Calculated properties

TiZrHf2O8 (Pm), -3.6% strain applied along the [001] axis; PBEsol; volume: 10.9 Å³ per atom
TaCu3Se2S2 (Cmm2), biaxially strained by -1% in the (001) plane; PBE; volume: 22.1 Å³ per atom
MnTe (P63/mmc), +0.5% biaxial strain in the (11-20) plane; LDA; volume: 21.6 Å³ per atom [measured: unstrained MnTe (Fm-3m): volume = 26.73 Å³/atom (diffraction)]
Ba2In2O5 (Ima2), -2.25% uniaxial strain along [100]; PET-MAD-S 1.6 (machine-learned potential); volume: 17.0 Å³ per atom [measured: unstrained Ba2In2O5 (Ima2): volume = 16.97 Å³/atom (diffraction)]
Ni2BaAsSb (I4mm), +1.5% strain applied along the [001] axis; MACE-MPA-0 (machine-learned potential); volume: 22.1 Å³ per atom
rocksalt CaS (Fm-3m); PBE; volume: 23.4 Å³ per atom [measured: volume = 23.03 Å³/atom (diffraction)]
Cu2OSe (P3m1); MACE-MPA-0 (machine-learned potential); volume: 15.2 Å³ per atom
SnZnN2 (P3m1); TPSS; volume: 13.9 Å³ per atom
SnTiSr2O6 (I4/m), +3% strain applied along the [110] axis; SevenNet-0 (machine-learned potential); volume: 13.2 Å³ per atom
RuNiGe4 (R-3m), +2% biaxial strain in the (11-20) plane; SevenNet-0 (machine-learned potential); volume: 16.7 Å³ per atom
LuCs3Br6 (Fm-3m), P = 1.5 GPa; PET-OMAD-S (machine-learned potential); volume: 39.9 Å³ per atom
HfN (P6_3/mmc), +2.4% strain applied along the [0001] axis; r²SCAN; volume: 11.7 Å³ per atom [measured: unstrained HfN (Fm-3m): volume = 11.53 Å³/atom (diffraction)]